When ReB2 (P63/mmc) is measured, the volume is 9.08 Å³/atom (diffraction). Within PET-OMat-S (machine-learned potential), rhombohedral ReB2 (space group R-3m) is found to have a volume of 9.1 Å3/atom.
Within HSE06@PBE, cubic ordered Sr0.75Ca0.25O (space group Pm-3m) is found to have a calculated bandgap of 5.11 eV.
When Cs2O (R-3m) at ambient pressure is measured, the smallest direct gap is 2.2 eV (powder, 4.2 K, optical absorption). Within HSE06@PBE, anti-CdCl2-type Cs2O (at a pressure of 3 GPa) is found to have a calculated lowest direct bandgap of 4.028 eV.
B2 ScAg (space group Pm-3m) was studied in PW91, where its electronic density of states near the Fermi level (within about 0.2 eV) equals 0.827 states/eV per atom and its mean carrier speed at the Fermi energy equals 4.420 10⁵ m/s.
tetragonal ordered Mg0.5Zn0.5Te (space group P-4m2) was studied in GGA-PBE (remark: doubtful: it includes the strain energy of another functional's geometry), where its energy relative to the composition-weighted average of ZnTe and MgTe in their F-43m forms equals 16.80 meV atom⁻¹.
Within GGA-PBE, tetragonal Ru2GeHf (space group P4/mmm) is found to have a mean carrier speed at the Fermi energy of 2.770 10⁵ m/s, a direction-averaged Drude plasma frequency of 3.146 eV, an in-plane Drude plasma frequency of 3.644 eV, a c-axis Drude plasma frequency of 1.768 eV, a mean ρ0 × λ over crystal directions of 29.09 10⁻¹⁶ Ω m² and a product of resistivity and electron mean free path in the ab plane of 22.30 10⁻¹⁶ Ω m².
Measurements on unstrained PdTe2 (P-3m1) find a volume of 23.90 Å³/atom (113 K, diffraction). 1T-PdTe2 (-3% strain applied along the [11-20] axis) was studied in r²SCAN, where its volume equals 24.9 Å3/atom.
hexagonal NbTa2CN2 (space group P-6m2) was studied in PET-OMat-S (machine-learned potential) (remark: without LO-TO splitting), where its highest phonon wavenumber at q = 0 (without LO–TO splitting) equals 656 1/cm.
Within MACE-MPA-0 (machine-learned potential), NiRhAl (space group P3m1) is found to have a bulk modulus of 168 GPa.
LiCu2Ge (space group Fm-3m) was studied in GGA-PBEsol, where its bulk modulus equals 104 GPa.
Measurements on RbF (Fm-3m) find a band gap of 10.3 eV. rock salt RbF (space group Fm-3m) was studied in HSE06@PBE, where its calculated lowest direct bandgap equals 7.968 eV.
Measurements on unstrained NiSi3P4 (I-42m) find a volume of 17.22 Å³/atom (diffraction). tetragonal NiSi3P4 (space group I-42m) (under biaxial strain of +1% in the (001) plane) was studied in GGA-PBEsol, where its volume equals 17.5 Å3/atom.
ZnTe (space group F-43m) (+1% uniaxial strain along [111]) was studied in GGA-PBEsol (remark: doubtful), where its tension-positive uniaxial stress equals 0.652 GPa.
tetragonal SnSi5 (space group I-4m2) was studied in LDA, where its ΘD (elastic) equals 484.5 K.
Within GGA-PBE, rock salt NaH is found to have a calculated bandgap of 3.76 eV.
Experimentally, unstrained GaP (F-43m) has a hole mass of 0.6 m_e (single value). Within GGA-PBEsol, GaP ((001)-plane biaxial strain: -2.25%, cell clamped out of plane) is found to have a harmonic mean of the directional hole effective masses of 0.220 m₀, an energy difference ΔE with respect to the unstrained lattice of 13.68 meV atom⁻¹ and an average in-plane normal stress (+ tensile, − compressive) of -4.880 GPa.
As measured, unstrained BP (F-43m) has a volume of 11.68 Å³/atom (diffraction). zinc blende BP (-1.5% strain applied along the [110] axis) was studied in GFN1-xTB (tight binding), where its volume equals 11.8 Å3/atom.
Within PET-MAD-S 1.6 (machine-learned potential), trigonal BaPb2As2 (space group P-3m1) (remark: without LO-TO splitting) is found to have a highest phonon wavenumber at q = 0 (without LO–TO splitting) of 148 1/cm.
tetragonal InAl2BN4 (space group P-42m) (-1% strain applied along the [001] axis) was studied in GGA-PBEsol, where its polycrystalline longitudinal sound velocity equals 8.769 km s⁻¹, its isotropic aggregate VS equals 4.950 km s⁻¹ and its ΘD (elastic) equals 756.6 K.
Within GGA-PBEsol, pyrite-type FeSe2 (remark: doubtful) is found to have an electronic density of states near the Fermi level (within about 0.4 eV) of 0.181 states/eV per atom.
tetragonal MgCd2Te3 (space group I-4m2) was studied in r²SCAN, where its harmonic mean of the directional hole effective masses equals 0.295 m₀.
When Ga2O3 (C2/m) is measured, the volume is 10.44 Å³/atom (273 K, diffraction). Within GGA-PBEsol, α-Ga2O3 is found to have a volume of 9.7 Å3/atom.
Within PET-OMat-S (machine-learned potential), hexagonal YAuGa (space group P6_3/mmc) (remark: without LO-TO splitting) is found to have a highest phonon wavenumber at q = 0 (without LO–TO splitting) of 191 1/cm.
trigonal Pt2Al3 (space group P-3m1) (+1% strain applied along the [0001] axis) was studied in GGA-PBEsol, where its 300 K lattice-scattering resistivity in the basal plane equals 5.368 μΩ-cm, its e-ph resistivity at 300 K (I ∥ c) equals 9.608 μΩ-cm, its e-ph coupling constant equals 0.170 and its electronic mean free path ℓ at 300 K equals 29.21 nm.
Within r2SCAN+rVV10, rock salt LiH is found to have a calculated bandgap of 3.61 eV.
tetragonal YLuV2O8 (space group I-4m2) was studied in GGA-PBEsol, where its calculated bandgap equals 2.88 eV.
Within GGA-PBEsol, hexagonal Ir3Ni (space group P-6m2) (remark: without LO-TO splitting) is found to have a highest phonon wavenumber at q = 0 (without LO–TO splitting) of 261 1/cm.
Measurements on PbSe (Fm-3m) at ambient pressure find a zone-centre TO phonon of 44 cm⁻¹ (300 K). Within GGA-PBE, rock-salt PbSe (space group Fm-3m) (at 8 GPa) (remark: without LO-TO splitting) is found to have a highest phonon wavenumber at q = 0 (without LO–TO splitting) of 90 1/cm.
Within PET-OMAD-S (machine-learned potential), hexagonal SrPd5 (space group P6/mmm) (remark: without LO-TO splitting) is found to have a highest phonon wavenumber at q = 0 (without LO–TO splitting) of 254 1/cm.
Experimentally, unstrained CdS (P63mc) has an electron mass of 0.21 m_e (average weighted mass). Within LDA, zinc blende CdS (under biaxial strain of -1.5% in the (111) plane) is found to have an electron band mass of 0.12 m₀.
Measurements on unstrained ZnSe (zinc blende, F-43m) find a highest zone-centre phonon of 205 cm⁻¹ (powder, 300 K, Raman scattering). ZnSe (under biaxial strain of +0.8% in the (001) plane) was studied in PET-MAD-S 1.6 (machine-learned potential) (remark: without LO-TO splitting), where its highest phonon wavenumber at q = 0 (without LO–TO splitting) equals 206 1/cm.
Within GGA-PBE, rhombohedral ordered Cd0.5Zn0.5S (space group R3m) is found to have a volume of 22.9 Å3/atom.